At the DFT-r2SCAN level, trigonal LaYb2N3 (No. 164) shows a volume of 15.2 A^3/atom.
At the r2SCAN+U level, CaCu2O3 (C2/c) shows a volume of 11.5 A^3/atom.
According to r2SCAN+rVV10, NbBi2Sb (C2/m) has a volume of 26.9 A^3/atom.
According to r2SCAN+U, triclinic lanthanum cobaltate (No. 2) has a volume of 11.5 A^3/atom. As measured, LaCoO3 (Pm-3m) has a volume of 11.15 Å³/atom (diffraction).
At the DFT-r2SCAN level, monoclinic NaSr2TcO6 (No. 14) shows a volume of 13.4 A^3/atom.
At the r2SCAN+rVV10 level, cubic Rb3NbTe4 (No. 217) shows a volume of 41.6 A^3/atom.
According to r2SCAN+U, CuMgSiO4 (P42/m) has a volume of 12.3 A^3/atom.
At the r2SCAN+rVV10 level, monoclinic MoSe (No. 11) shows a volume of 19.3 A^3/atom.
At the DFT-r2SCAN level, triclinic CuPt2ScO6 (No. 2) shows a volume of 11.3 A^3/atom.
At the DFT-r2SCAN level, Ba3Mo2As4 (C2/m) shows a volume of 29.4 A^3/atom.
At the DFT-r2SCAN level, La3AuO6 (P-1) (no spin) shows a volume of 16.9 A^3/atom.
At the r2SCAN+rVV10 level, orthorhombic ScInSb2 (No. 20) shows a volume of 25.1 A^3/atom.